Simulation summary

PBEsol predicts that Ba2SrW2O9 (No. 2) has an average volume per atom of 15.7 Å3/atom.
r²SCAN+rVV10 predicts that L12 LuAl3 has an average volume per atom of 17.9 Å3/atom.
r²SCAN+rVV10 gives LuScW2N6 (No. 7) an average volume per atom of 11.3 Å3/atom.
PBE gives Hf2Nb3 (No. 139) an average volume per atom of 19.7 Å3/atom.
HSE06 predicts that HgZn3Se4 (Pmm2) has an average volume per atom of 24.6 Å3/atom.
r2SCAN predicts that Al3BS6 (P1) has an average volume per atom of 19.8 Å3/atom.
optB86b-vdW predicts that Cd5Se4I2 (P-4m2) has an average volume per atom of 32.1 Å3/atom.
PBEsol gives LiCaCd2 (Fm-3m) an average volume per atom of 23.0 Å3/atom.
r2SCAN gives NaPb2 (No. 191) an average volume per atom of 29.9 Å3/atom.
r²SCAN+rVV10 predicts that BaCa2Bi2 (No. 36) has an average volume per atom of 37.5 Å3/atom.
r2SCAN gives LiSrSb (No. 62) an average volume per atom of 27.5 Å3/atom. Experimentally, it has a volume of 27.29 Å³/atom (diffraction).
PBEsol gives MgPdAs (No. 216) an average volume per atom of 18.2 Å3/atom.